Calculated properties

hexagonal WRh<sub>3</sub> (space group P6<sub>3</sub>/mmc)
functional: DFT (PBE)
volume: 14.4 Å³/atom
measured: volume = 14.00 Å³/atom (diffraction)

2H-AgAlO<sub>2</sub>, +4.5% biaxial strain in the (0001) plane
functional: DFT (PBEsol)
volume: 11.8 Å³/atom
measured: unstrained AgAlO2 (P63/mmc): volume = 11.09 Å³/atom (diffraction)

rocksalt ScN (space group Fm-3m)
functional: PBE+D3(BJ)
volume: 11.2 Å³/atom
measured: volume = 10.94 Å³/atom (diffraction)

zinc-blende GaN (space group F-43m)
functional: PET-OMAD-S+D3(BJ) (machine-learned potential)
volume: 11.2 Å³/atom
measured: GaN (P63mc): volume = 11.52 Å³/atom (diffraction)

trigonal AlB<sub>5</sub>N<sub>6</sub> (space group P3m1)
functional: PBE+D3(BJ)
volume: 10.3 Å³/atom

tetragonal TeMoO<sub>6</sub> (space group P4/mmm), at 7.5 GPa
functional: r2SCAN meta-GGA
volume: 12.8 Å³/atom

orthorhombic SnGeSi (space group Imm2)
functional: r2SCAN meta-GGA
volume: 25.5 Å³/atom

Hf5SiN8 (space group R-3m)
functional: DFT (PBEsol)
volume: 12.2 Å³/atom